hybrid DFT (HSE06) run on pyrochlore Sc2Mn2O7, Cd_{Sc}, 1/8 substitution finished: calculated largest energy gap near the Fermi level = 2.384 eV, calculated HOMO-LUMO gap = 0.000 eV, net spin magnetisation per cell = 23 μ_B, highest spin magnetic moment among all atomic sites = 3.020 μ_B
PBEsol+SOC run on YGe2NbO8 (I-4m2), Fe substituting for Ge (site 1 of 2), 1 in 6 (remark: doubtful) finished: net spin magnetisation per cell = 3.997 μ_B
hybrid DFT (HSE06) run on Sr2Ir2GaSi (P4mm, no. 99), neutral Ir_{Ga}, calculated in a cell of 24 atoms finished: DOS within ~0.4 eV of EF = 0.291 states/eV per atom
OFR2 run on LaY3O6 (R3, no. 146), neutral Li_{i}, 30-atom host supercell, chemical potentials taken from the elemental phases (remark: doubtful: it includes the strain energy of another functional's geometry) finished: E_form = 1.55 eV
MVS run on Pd3Sn2S2 (I2_13, no. 199), neutral Vac_{Sn}, calculated in a cell of 28 atoms (remark: doubtful: the cells may differ in a second way, such as a distortion that only some of them made, so their differences needn't come from the stated change) finished: DOS within ~0.4 eV of EF = 0.322 states/eV per atom
PET-MAD-S 1.6 (machine-learned potential) run on RaGa2SiSe6 (P1, no. 1), neutral Cu_{i}, 30-atom host supercell, chemical potentials taken from the elemental phases finished: E_form = 1.29 eV
MS-B86bl run on Mg2GaAl2 (P2/m, no. 10), (001)-oriented surface, 13.8 Å thick film finished: surface formation energy = 0.99 J/m^2
rMS-RPBEl run on Ba6HfO8 (Fm-3m, no. 225), neutral Vac_{O} (6-fold site), 30-atom host supercell, chemical potentials taken from the elemental phases (remark: doubtful: it includes the strain energy of another functional's geometry) finished: E_form = 6.38 eV
DFT-PBEsol run on InAu2Sb (P-6m2, no. 187), (11-20)-oriented surface, 8.6 Å thick film (remark: doubtful) finished: DOS within ~0.2 eV of EF = 0.495 states/eV per atom
LDA+U run on LiCrBr4 (P2/m, no. 10), two-dimensional (2D) nanosheet, 3L finished: CBM depth below vacuum = 5.70 eV
BEEF-vdW run on La8PtAs3Te4 (R-3m), Br substituting for Te (site 1 of 2), 1 in 8 finished: DOS within ~0.4 eV of EF = 0.715 states/eV per atom
DFT-PBEsol run on Y2Sb (I4/mmm, no. 139) finished: K0 = 68 GPa
hybrid DFT (HSE06) run on ZnV2O6 (Amm2, no. 38), (110)-oriented surface, 7.4 Å thick film finished: calculated VBM–CBM gap = 3.65 eV; vs measured: bulk ZnV2O6 (C2/m): band gap 2.09 eV (powder, diffuse reflectance)
hybrid DFT (HSE06) run on rutile VO2, P_{O}, 1/16 substitution finished: DOS within ~0.4 eV of EF = 0.020 states/eV per atom, spin polarization ratio near the Fermi energy = 65.40 %, net spin magnetisation per cell = 7 μ_B, highest spin magnetic moment among all atomic sites = 1.179 μ_B
DFT (r2SCAN) run on Bi2In2Sb2Te9 (Cm, no. 8), two-dimensional (2D) nanosheet, 2L (remark: doubtful) finished: ionization energy = 5.21 eV
DFT (LDA) run on Hf13Re2Te10 (I4, no. 79), distant dopant pair finished: DOS within ~0.4 eV of EF = 0.464 states/eV per atom
DFT (r2SCAN) run on BaCa (P4/nmm), (100) surface, 7.0 Å film finished: work function φ = 2.50 eV
MACE-MPA-0 (machine-learned potential) run on Nb2WMo8 (C2/m, no. 12) finished: K0 = 300 GPa
vdW-DF3-opt2 run on ordered Cs0.25Rb0.25K0.5Cl (P2/m, no. 10), neutral Rb_{Cs}, 32-atom host supercell, chemical potentials taken from the elemental phases finished: E_form = 0.00 eV
hybrid DFT (HSE06) run on LaZn5Ga2 (Immm, no. 71) finished: calculated VBM–CBM gap = 0.00 eV
DFT (LDA) run on ordered PbSe0.375Te0.125S0.5 (Pm, no. 6) (remark: doubtful: it includes the strain energy of another functional's geometry) finished: formation energy per atom = -0.50 eV/atom
PET-OMat-S (machine-learned potential) run on Ni2In5Au3Ag2 (Imm2, no. 44) finished: maximum zone-centre phonon frequency ω_max of the modelled cell = 188.1 cm⁻¹
DFT (LDA) run on TiNi4 (I4/m), (110) surface, 15.9 Å film finished: DOS within ~0.2 eV of EF = 1.179 states/eV per atom
r2SCAN+SOC run on Sc2Pd2Sn (P4/mbm, no. 127), Pb_{Sn}, 1/6 substitution finished: DOS within ~0.4 eV of EF = 0.542 states/eV per atom